## BeFeNb (No. 74)
DFT-PBEsol results
bulk modulus: 198 GPa

## PtAu5 (C2/m), (11-2) surface
DFT-r2SCAN results
surface energy: 0.97 J/m2

## Hf2Ti3C4 (C2/m), (201) surface
DFT-r2SCAN results
surface energy: 2.51 J/m2

## KCdSb (P63/mmc)
r2SCAN+rVV10 results
net moment: 0.00 μB/atom

## Ca5Ti2N6 (C2/c)
DFT-HSE06 results
energy of formation: -1.21 eV/atom

## BaMg4Pd2 (P42/mnm)
DFT-r2SCAN results
density: 4.65 g/cm³
energy above competing phases: 10 meV/atom
cohesive energy: 2.90 eV/atom
states at Fermi level: 0.40 per eV per atom

## Heusler SnTiPd2, neutral palladium vacancy
r2SCAN with the RPA's correction results
energy of a vacancy of Pd with the RPA's correction: 1.29 eV

## Ba(ClO3)2 (Fdd2)
DFT-HSE06 results
complexity factor of the electrons in HSE06: 2.3
electron mass in HSE06, in the lightest direction: 2.34 mₑ
electron mass in HSE06, in the heaviest direction: 14.69 mₑ
least vertical distance from the electrons' band to the next, near its edge, in HSE06: 0.00 eV
assured complexity factor of the electrons in HSE06: 2.3
assured density-of-states mass of the electrons in HSE06: 5.75 mₑ

## Sc4Se5S (No. 12)
DFT-r2SCAN results
volume: 23.8 Å³/atom

## Al2BiAs (I-42d)
DFT-HSE06 results
calculated band gap: 1.40 eV

## Ho2O2Te (I4/mmm), (001) surface
r2SCAN+rVV10 results
remark: 4f levels left out
semilocal electron affinity: 4.86 eV
semilocal ionisation energy: 6.24 eV

## BeP2 (No. 141)
DFT-r2SCAN results
density: 2.51 g/cm³
energy above competing phases: 63 meV/atom
cohesive energy: 3.86 eV/atom
experiment: BeP2 (phase not stated): density 2.49 g/cm³

## TiHfO4 (No. 18), (012) slab
r2SCAN+rVV10 results
surface energy: 1.52 J/m2

## Y4CN (R-3m), (0001) surface
the study of adsorption in HSE06+D4 (starting from r2SCAN's structures) results
remark: on one of two sides that nearly tie
adsorption energy of H by HSE06+D4: -1.53 eV
adsorption energy of H less that of N by HSE06+D4: 1.14 eV

## CdSb2O6 (No. 162)
DFT-HSE06 results
calculated least direct gap: 3.79 eV
calculated band gap with spin-orbit coupling: 3.49 eV
experiment: optical gap 3.48 eV (at an unstated temperature, from a diffuse-reflectance Tauc plot, on a powder)

## Mg3TeSe2 (Cc), neutral Te vacancy, Te-rich
r2SCAN+rVV10 results
defect formation energy: 3.86 eV